- AsIn2AlO6 (space group R3): DFT (LDA) directionally averaged hole effective mass (harmonic mean) 2.079 mₑ
- SiN2 (space group Pa-3), -1.2% uniaxial strain along [001]: hybrid DFT (HSE06) atomic volume 7.1 A^3/atom
- rhombohedral FeBiO3 (space group R3c), +1% biaxial strain in the (11-20) plane: DFT (r2SCAN) atomic volume 12.6 A^3/atom [observed: unstrained FeBiO3 (R3c): volume 12.48 Å³/atom (diffraction)]
- ZrNiRh2 (space group Pmmm): DFT (r2SCAN) D(E) averaged from about 0.4 eV below to about 0.4 eV above EF 0.923 states/eV per atom
- SrAg2Ga3 (space group P6/mmm): PET-OMat-S (machine-learned potential) compression modulus 57 GPa
- ZnBa2O3 (space group P-3m1): vdW-DF-C09 atomic volume 16.6 A^3/atom [observed: ZnBa2O3 (C2/c): volume 17.36 Å³/atom (diffraction)]
- Ba2AuSe2Br (space group R-3m): DFT (r2SCAN) crystal density 5.011 g/cm³, mean nearest-neighbour distance 2.866 Å, lattice parameter a 5.503 Å, unit-cell parameter c 26.89 Å, average Se-site bond length (first coordination sphere) 2.405 Å
- RuCa4O6 (space group R-3c), -2.4% uniaxial strain along [0001]: DFT-PBEsol atomic volume 12.4 A^3/atom